{"formula": "tetragonal GeTiO3", "sg": "P4mm, tetragonal", "xc": "DFT (PBE)", "average volume per atom [Å³/atom]": 13.3}
{"formula": "W2Mo", "sg": "Cmmm", "xc": "DFT (PBE)", "average volume per atom [Å³/atom]": 16.0}
{"formula": "trigonal WSeTe", "sg": "P-3m1, trigonal", "xc": "rVV10", "average volume per atom [Å³/atom]": 23.9}
{"formula": "cubic Cd4S3O", "sg": "Pm-3m, cubic", "xc": "DFT (r2SCAN)", "average volume per atom [Å³/atom]": 18.6}
{"formula": "trigonal RbTlSnF6", "sg": "P3m1, trigonal", "xc": "DFT (PBE)", "average volume per atom [Å³/atom]": 18.4}
{"formula": "monoclinic Al6Ga2P7N", "sg": "Cm, monoclinic", "xc": "PET-MAD-S 1.6+D3(BJ) (machine-learned potential)", "average volume per atom [Å³/atom]": 18.8}
{"formula": "monoclinic LuInGaAlO6", "sg": "Cm, monoclinic", "xc": "PBE+D3", "average volume per atom [Å³/atom]": 11.7}
{"formula": "MoCoSi", "sg": "F-43m", "xc": "DFT (PBE)", "average volume per atom [Å³/atom]": 14.2}
{"formula": "wurtzite AlP", "sg": "P6_3mc, hexagonal", "xc": "r2SCAN+D3(BJ)-ATM", "average volume per atom [Å³/atom]": 20.4}
{"formula": "cubic MgZnGa4O8", "sg": "F-43m, cubic", "xc": "PW91", "average volume per atom [Å³/atom]": 10.9}
{"formula": "rhombohedral Sb2Se3", "sg": "R-3m", "observed": "Sb2Se3 (Pnma): volume = 26.92 Å³/atom (diffraction)", "xc": "PET-MAD-S 1.6+D3(BJ) (machine-learned potential)", "average volume per atom [Å³/atom]": 27.1}
{"formula": "monoclinic SnSi2GeO8", "sg": "C2, monoclinic", "xc": "MACE-MPA-0 (machine-learned potential)", "average volume per atom [Å³/atom]": 16.8}